- SiGe in P3m1: PBEsol V/N 21.3 Å³ per atom
- cadmium zinc sulfide (CdZnS$_{2}$) in P3m1, -3.6% uniaxial strain along [0001], other dimensions held: PBEsol lowest zone-center optical phonon frequency (negative if imaginary) 43.13 cm⁻¹, one-third of the trace of the high-frequency dielectric tensor 6.136
- indium gallium sulfide (InGaS$_{2}$) in P4/mmm: RPBE (remark: without LO-TO splitting) highest phonon wavenumber at q = 0 (without LO–TO splitting) 222 cm⁻¹
- tantalum niobium carbide (TaNbC$_{2}$) in P$\bar{6}$m2: PET-OMat-S (machine-learned potential) elastic stiffness constant C$_{44}$ 53.18 GPa, Poisson's ratio (Voigt–Reuss–Hill average) 0.335, speed of sound (longitudinal, polycrystalline) 6.177 km/s, transverse sound velocity v$_{t}$ of the polycrystalline aggregate 3.080 km/s, Debye temperature Θ$_{D}$ from the average sound velocity 453.5 K
- C1 S1 Ta2 in R$\bar{3}$m, -3.6% biaxial strain in the (10-10) plane: PBEsol lattice constant a 3.283 Å, lattice constant c 17.21 Å, mass density 13.05 g/cm^3, mean NN distance 2.245 Å, minimum first-shell distance around C 2.135 Å, longest center-to-vertex distance in the C coordination polyhedron 2.187 Å
- hafnium tantalum carbide (HfTa$_{3}$C$_{4}$) in Pm$\bar{3}$m: r2SCAN Poisson's ratio (Voigt–Reuss–Hill average) 0.200, speed of sound (longitudinal, polycrystalline) 6.726 km/s, transverse sound velocity v$_{t}$ of the polycrystalline aggregate 4.120 km/s, Debye temperature Θ$_{D}$ from the average sound velocity 601.8 K
- wurtzite InN in P63mc, +2% biaxial strain in the (10-10) plane: SevenNet-l3i5+D3(BJ) (machine-learned potential) lowest zone-center optical phonon frequency (negative if imaginary) 83.06 cm⁻¹
- magnesium oxide (MgO) in F$\bar{4}$3m: r2SCAN relative energy (rocksalt phase = 0) 150.6 meV per atom
- barium silicide (Ba$_{3}$Si$_{2}$) in P4$_{3}$2$_{1}$2: r2SCAN (remark: doubtful) m$_{e}$* 1.28 m_e
- YScO3 in Pm-3m: HSE06 calculated band-gap energy 3.67 eV [experiment: YScO3 (amorphous): band gap 6.0 eV (film)]
- SnWO5 in I4mm, on the lattice of TiWO5: r2SCAN (remark: doubtful) m$_{e}$* 1.09 m_e
- MoReSe4 in Cm: optB88-vdW V/N 21.3 Å³ per atom
- gallium aluminum nitride (GaAlN$_{2}$) in P3m1, +1% biaxial strain in the (11-20) plane: PBE+D3 strain energy 2.735 meV per atom, average in-plane stress (tensile positive) 3.842 GPa
- sodium lithium vanadium oxide (NaLiVO$_{2}$) in Cm, +1.5% uniaxial strain along [010]: PBE magnetic moment 0.00 μB/atom
- titanium niobium tantalum carbide (Ti$_{2}$NbTa$_{2}$C$_{5}$) in R3m, -3% uniaxial strain along [0001]: LAK calculated band-gap energy 0.00 eV
- indium chloride (InCl$_{3}$), 2D sheet, on the lattice of InBr3: PET-OMAD-S (machine-learned potential) (remark: without LO-TO splitting) highest phonon wavenumber at q = 0 (without LO–TO splitting) 269 cm⁻¹
- aluminum gallium oxide (AlGa$_{3}$O$_{6}$) in Cm: MACE-MPA-0+D3(BJ) (machine-learned potential) bulk modulus 168 GPa
- rhenium aluminum boride (Re$_{2}$AlB$_{2}$) in Cmmm: PBEsol bulk modulus 299 GPa
- titanium platinum silicide (TiPtSi$_{2}$) in Pmn2$_{1}$, +1.5% biaxial strain in the (001) plane: SevenNet-l3i5 (machine-learned potential) V/N 15.0 Å³ per atom
- tin zinc oxide (Sn$_{2}$ZnO$_{3}$) in Cmm2: LDA E$_{form}$ -1.45 eV atom⁻¹
- CePdGa$_{6}$ intermetallic in P4/mmm: WC magnetic moment 0.09 μB/atom [experiment: saturation moment per atom 0.1375 μB (layered tetragonal, single crystal, in a saturating field, 2 K, SQUID magnetization)]
- Ba2ZrSnO6 in P4/mmm: MACE-MPA-0+D3(BJ) (machine-learned potential) elastic stiffness constant C$_{44}$ 80.01 GPa, Poisson's ratio (Voigt–Reuss–Hill average) 0.251, speed of sound (longitudinal, polycrystalline) 6.303 km/s, transverse sound velocity v$_{t}$ of the polycrystalline aggregate 3.636 km/s, Debye temperature Θ$_{D}$ from the average sound velocity 489.9 K
- zirconium tin telluride (ZrSnTe$_{4}$), 2D sheet: LDA density of states N(E) averaged over approximately E$_{F}$ ± 0.2 eV 0.354 states/eV per atom
- Cd2 S1 Se1 in P$\bar{4}$m2, +1% uniaxial strain along [100]: PBEsol m$_{e}$* 0.08 m_e